| crystal | symmetry | system | functional | remark | volume [Å^3/atom] | measured |
|---|---|---|---|---|---|---|
| PSeF3 | Pmn21 | at 8 GPa | HSE06+D3 | - | 15 | - |
| Al3NiRh | P3m1 | - | PET-OMat-S (machine-learned potential) | - | 15 | - |
| Cs2TaOBr5 | I4mm | under an applied pressure of 3 GPa | DFT-HSE06 | - | 30 | - |
| Mn5Fe4Rh | P4/mmm | - | PET-OMat-S (machine-learned potential) | - | 12 | - |
| LiSb3O4Br2 | Amm2 | +2% biaxial strain parallel to (100) | r2SCAN+D4+SOC | - | 18 | - |
| BaCa2NP | P4/mmm | - | DFT-r2SCAN | - | 25 | - |
| ReNiSn | P-43m | under an applied pressure of 20 GPa | DFT-PBEsol | - | 15 | - |
| Zr2Ag | I4/mmm | - | DFT-PBEsol | - | 21 | volume 21.08 Å³/atom (diffraction) |
| trigonal FeGa2S4 | - | ferromagnetic | r2SCAN+rVV10 | - | 20 | FeGa2S4 (P-3m1): volume 19.91 Å³/atom (diffraction) |
| CoAl2Si2 | C2/m | - | DFT-PBEsol | - | 14 | - |
| C10H4P2S2 | P21/c | - | r2SCAN+D3(BJ) | - | 15 | - |
| TaNi7 | P-6m2 | - | DFT-HSE06 | - | 11 | - |
| V | Im-3m | +0.75% uniaxial strain along [111] | MEAM (force field) | - | 14 | unstrained V (Im-3m): volume 13.78 Å³/atom (diffraction) |
| VTi2Si3C6 | P3m1 | ε_[11-20] = +2%, uniaxial | DFT-r2SCAN | - | 12 | - |
| Na2InGaTe4 | Amm2 | - | DFT-HSE06 | - | 36 | - |
| Zr5S8 | R-3m | - | GFN1-xTB (tight binding) | doubtful: it relaxed to a cell whose proportions differ from the given one's by over 8% | 22 | - |
| Sc2SbSe | R-3m | - | DFT (LDA) | - | 22 | - |
| Na2HgSnS2Te2 | Fmm2 | ε_[001] = +1.5%, uniaxial | DFT-HSE06 | - | 33 | - |
| Mn5Ga6 | Immm | - | MACE-MPA-0 (machine-learned potential) | - | 14 | - |
| ordered TiIn0.5Al0.5 | P4/mmm | - | MACE-MPA-0 (machine-learned potential) | - | 18 | - |
| HgBe6Te7 | I-4m2 | - | MACE-MPA-0 (machine-learned potential) | - | 25 | - |
| Cu4Al2InBS8 | C2 | -1% biaxial strain in the (001) plane | PET-OMAD-S (machine-learned potential) | - | 17 | - |
| Cd3S2Se | P63mc | - | PET-OMat-S (machine-learned potential) | - | 27 | - |
| LaFCl2 | P63/mmc | -0.8% biaxial strain parallel to (0001) | r2SCAN+D3(BJ) | - | 24 | - |